Calculated properties

formula, space group, system, functional, remark, highest zone-center phonon [cm-1], experimental value
galena (lead monosulfide), -, at a pressure of 3 GPa, PET-OMAD-S (machine-learned potential), without LO-TO splitting, 104, "PbS (Fm-3m) at ambient pressure: highest zone-centre phonon = 65.04 cm⁻¹ (300 K, zone-centre TO phonon)"
TiAl2Ru3, P4/mmm, -, PET-OMAD-S (machine-learned potential), without LO-TO splitting, 344, -
Ta₂Mo₃, "R3̄m, #166", -, r2SCAN, without LO-TO splitting, 244, -
cubic caesium potassium antimonide, -, at a pressure of 1.5 GPa, PBEsol, without LO-TO splitting, 122, -
rubidium bromide, "Fm3̄m, #225", keeping the KBr lattice, PBEsol, without LO-TO splitting, 118, "RbBr (Fm-3m): highest zone-centre phonon = 88 cm⁻¹ (film, far-infrared transmission)"
perovskite potassium trifluoromagnesate, "Pm3̄m, #221", -, PBEsol, without LO-TO splitting, 469, "highest zone-centre phonon = 456.7 cm⁻¹ (single crystal, infrared reflectivity at room temperature)"
ε-zirconium(II) hydride, "I4/mmm, #139", at a pressure of 15 GPa, PBEsol, without LO-TO splitting, 1407, -
L12 ScPd₃, -, -, PET-OMAD-S (machine-learned potential), without LO-TO splitting, 211, -
rock-salt TiC, Fm-3m, -, PBE, without LO-TO splitting, 512, -
MgCd2S3, I-4m2, -, PBEsol, without LO-TO splitting, 347, -
α-CsCl, Pm-3m, at 6 GPa, PBEsol, without LO-TO splitting, 155, "CsCl (Pm-3m): highest zone-centre phonon = 101 cm⁻¹ (film, far-infrared transmission)"
caesium silver bismuth chloride double perovskite, "Fm3̄m, #225", -, PBEsol, without LO-TO splitting, 274, "highest zone-centre phonon = 280 cm⁻¹ (single crystal, Raman spectroscopy at 532 nm)"
beta-cristobalite silicon(IV) oxide, "I4̄2d, #122", -, PBEsol, without LO-TO splitting, 1109, SiO2 (P42/mnm): highest zone-centre phonon = 966.2 cm⁻¹ (Raman)
AlB2-type niobium diboride, "P6/mmm, #191", +0.5% axial strain in the [0001] direction, r2SCAN, without LO-TO splitting, 800, -
aluminum orthoniobate, "C2/c, #15", -, LDA, without LO-TO splitting, 799, -
silver aluminum ditelluride, "I4̄2d, #122", -, PET-OMAD-S (machine-learned potential), without LO-TO splitting, 309, -
rocksalt lead monoselenide, "Fm3̄m, #225", (111) in-plane biaxial strain of -0.5%, PBEsol, without LO-TO splitting, 53, unstrained PbSe (Fm-3m): zone-centre TO phonon = 5.4 meV (far-infrared reflection)
SbAuPdSn, "P3m1, #156", -, r2SCAN, without LO-TO splitting, 179, -
WSiC₂, "P3m1, #156", -, PET-OMAD-S (machine-learned potential), without LO-TO splitting, 779, -
ordered Sc₀.₅Al₀.₅N, "R3m, #160", -, PBEsol, without LO-TO splitting, 687, -
alpha-elemental tin, -, at a pressure of 6 GPa, PBEsol, without LO-TO splitting, 212, "Sn (alpha (diamond cubic), Fd-3m): highest zone-centre phonon = 196.7 cm⁻¹ (film, 300 K, Raman mapping)"
antifluorite dipotassium telluride, -, -, PBEsol, without LO-TO splitting, 111, -
wurtzite carborundum, -, at a pressure of 1.5 GPa, PBE, without LO-TO splitting, 822, "SiC (3-layer polytype, F-43m) at ambient pressure: highest zone-centre phonon = 795 cm⁻¹ (Raman)"
TiTaCN, P4/mmm, -, LDA, without LO-TO splitting, 637, -